First-principles data

| Compound | Space group | Case | Functional | Remark | Result | experiment |
|---|---|---|---|---|---|---|
| ZnCo₆GeC₂ | P4/mmm | - | DFT-LDA | - | formation energy -0.1 eV/atom | - |
| Ga2AlP2As | P3m1 | -3.6% biaxial strain in the (0001) plane | PET-OMAD-S (machine-learned potential) | - | energy difference ΔE with respect to the unstrained lattice 30.25 meV/atom; avg. in-plane stress (+ = tension) -6.702 GPa | - |
| tungsten(IV) selenide | - | ultrathin sheet | DFT (PBE) | - | electron affinity 3.5 eV | - |
| SnIn | P6₃/mmc | (112̄0) in-plane biaxial strain of +0.5% | PBE+D3(BJ) | - | calculated band gap 0.0 eV | unstrained SnIn (phase not stated): band gap = 0 eV (a metal, no gap) |
| orthorhombic indium(II) sulfide | - | shear strain of +3% between the [100] and [001] directions | DFT (PBEsol) | without LO-TO splitting | highest optical phonon frequency at Γ 318 1/cm | unstrained InS (Pnnm): highest zone-centre phonon = 317.6 cm⁻¹ (single crystal, 300 K, Raman scattering) |
| Mg6ZnO7 | R-3m | -0.8% uniaxial strain along [0001] | rigid-ion Morse (force field) | - | atomic volume 9 A^3/atom | - |
| yttrium monoaluminate | R32 | - | DFT (PBEsol) | - | incompressibility 182 GPa | YAlO3 (Pnma): bulk modulus = 200.4 GPa |
| Al₁₀NbTa | P312 | (0001) in-plane biaxial strain of +2.25% | PET-OMAD-S (machine-learned potential) | - | atomic volume 16 A^3/atom | - |
| TiHfS₂Se₂ | C2 | - | GW (G0W0 from PBE) | - | calculated band gap 2.6 eV | - |
| TaScBa₂O₆ | Pmm2 | (010) in-plane biaxial strain of -2% | DFT (PBEsol) | - | energy difference ΔE with respect to the unstrained lattice 13.58 meV/atom; avg. in-plane stress (+ = tension) -8.103 GPa | - |
| Zn₃NCl₃ | Pm3̄m | - | PW91+U | - | calculated smallest valence-to-conduction band gap at the same k-point 0.892 eV | - |
| AuTe₂I | Pmma | (001) in-plane biaxial strain of -1.2% | DFT (r2SCAN) | - | unit cell dimension a 12.83 Å; lattice constant b 4.045 Å; cell length c 4.866 Å; calculated density 7.615 g/cm³; average nearest-neighbor distance 2.877 Å; d_min(I–first shell) 3.392 Å | AuTe2I (Pmma): a = 12.579, b = 4.056, c = 4.741 Å (diffraction, on the paper's own axes) |
| CdZn4S5 | I-4m2 | - | DFT-LDA | - | calculated density 4.515 g/cm³; average nearest-neighbor distance 2.320 Å; unit cell dimension a 3.802 Å; cell length c 27.18 Å; average S-site bond length (4 nearest neighbors) 2.339 Å | - |
| Ni₂MnGe₂ | Cmcm | (100) in-plane biaxial strain of -2% | DFT (PBE) | doubtful | calculated band gap 0.0 eV | - |
| SrC2N2S2 | C2/c | -3% biaxial strain in the (001) plane, other dimensions held | DFT (PBEsol) | - | directionally averaged hole effective mass (harmonic mean) 1.629 m_e; energy difference ΔE with respect to the unstrained lattice 8.806 meV/atom; avg. in-plane stress (+ = tension) -2.586 GPa | - |
| AlGa₅In₂N₈ | Cm | (100) in-plane biaxial strain of +1.5% | PET-OMat-S+D3(BJ) (machine-learned potential) | - | atomic volume 13 A^3/atom | - |